First-principles data

CuH [P63mc] | r²SCAN+D3 | C33 178 GPa | C44 38.7 GPa | C66 37.6 GPa
BaMn2P2 [I4/mmm] | DFT-r2SCAN | C33 91.3 GPa | C44 28.3 GPa | C66 41.1 GPa
ErVO4 [I4_1/amd] | r²SCAN+rVV10 | C33 342 GPa | C44 51.8 GPa | C66 20.0 GPa [expt.: C33 313 GPa (Brillouin scattering), C44 50.1 GPa (Brillouin scattering), C66 17.7 GPa (Brillouin scattering)]
rock-salt YbSe | BLYP | C33 105 GPa | C44 28.0 GPa | C66 28.0 GPa
B2 RuAl | DFT (LDA) | C33 359 GPa | C44 139 GPa | C66 139 GPa
La2Zr2O7 [Fd-3m] | r²SCAN+D4 | C33 284 GPa | C44 94.6 GPa | C66 94.6 GPa
cubic Nb3Sn | optB88-vdW | C33 219 GPa | C44 21.9 GPa | C66 21.9 GPa [expt.: C44 39.6 GPa (single crystal, 300 K, 24.5 at.% Sn, ultrasonic)]
tetragonal PbWO4 | revTPSS | C33 91.8 GPa | C44 23.2 GPa | C66 39.0 GPa
B2 TlCl | r²SCAN+rVV10 | C33 51.1 GPa | C44 12.6 GPa | C66 12.6 GPa [expt.: C44 7.6 GPa (single crystal)]
Gd3Ga5O12 [Ia-3d] | PBE+D3 | C33 258 GPa | C44 81.3 GPa | C66 81.3 GPa [expt.: C44 90.4 GPa (garnet, single crystal, 293 K)]
C54 TiSi2 | revPBE+D3 | C33 476 GPa | C44 78.5 GPa | C66 139 GPa
Rb2CuCl4 [Cmce] | PBE+D3 | C33 26.4 GPa | C44 12.9 GPa | C66 4.3 GPa
Cr2O3 [R-3c] | PBE0 | C33 371 GPa | C44 163 GPa | C66 115 GPa [expt.: C33 362 GPa (single crystal), C44 159 GPa (eskolaite, 298 K)]
Cs2W3O9(TeO3) [P63] | LAK | C33 56.1 GPa | C44 20.1 GPa | C66 40.8 GPa
ReO3-type ScF3 | rVV10 | C33 242 GPa | C44 18.1 GPa | C66 18.1 GPa
ZrSiS [P4/nmm] | BLYP | C33 129 GPa | C44 73.9 GPa | C66 99.8 GPa
CsCl-type NH4Cl [P-43m] | RPBE | C33 35.9 GPa | C44 2.7 GPa | C66 2.7 GPa
LiCrGe2O6 [P21/c] | vdW-DF-cx | C33 171 GPa | C44 56.4 GPa | C66 63.5 GPa
alpha-LiAlSi2O6 | AM05 | C33 259 GPa | C44 93.9 GPa | C66 77.1 GPa
HgTe [F-43m] | DFT (LDA) | C33 58.6 GPa | C44 22.6 GPa | C66 22.6 GPa [expt.: C44 21.16 GPa (single crystal, 290 K, ultrasonic)]
chalcopyrite AgGaS2 [I-42d] | vdW-DF2 | C33 58.9 GPa | C44 22.6 GPa | C66 25.4 GPa [expt.: C33 75.8 GPa (chalcopyrite, Brillouin scattering), C44 24.9 GPa (average of published measurements), C66 30.8 GPa (tetragonal, single crystal, 298 K)]
zircon-type TbPO4 | revTPSS | C33 360 GPa | C44 70.1 GPa | C66 14.8 GPa
CePO4 [P21/c] | PBE0 | C33 171 GPa | C44 51.2 GPa | C66 47.8 GPa
rock-salt SnTe [Fm-3m] | DFT-HSE06 (remark: perhaps up to 10% too high, since a strain may close the gap in r²SCAN, which corrects its k-mesh) | C33 128 GPa | C44 18.5 GPa | C66 18.5 GPa [expt.: C44 11.72 GPa (298 K)]